First-principles data

In the lab, KO3I (P1) shows a volume of 17.76 Å³/atom (diffraction). Calculations on KO₃I (space group P2₁/m) with DFT-r2SCAN yield an atomic volume of 19.3 A^3/atom.
Calculations on Ba₄Sr₃MgSi₄ (space group Pm) with DFT-PBEsol yield an atomic volume of 32.6 A^3/atom.
Calculations on MgSc₂Ni (space group P4/mmm) with DFT-r2SCAN yield an atomic volume of 19.7 A^3/atom.
Calculations on Al2TiO5 (space group Pnnm) with MACE-MPA-0 (machine-learned potential) yield an atomic volume of 12.1 A^3/atom.
With PET-MAD-S 1.6 (machine-learned potential), we obtain for RbAu₂PSe₄ (space group I222) (biaxially strained by +0.75% in the (001) plane) an atomic volume of 29.5 A^3/atom.
With DFT (LDA), we obtain for CaAl₂Bi₂ (space group P6₃/mmc) an atomic volume of 29.3 A^3/atom.
With DFT-r2SCAN, we obtain for Ag7Ga2 (space group P-3m1) (-1% uniaxial strain along [0001]) an atomic volume of 17.0 A^3/atom.
With DFT-r2SCAN, we obtain for BaRuPF (space group P4/nmm) an atomic volume of 19.5 A^3/atom.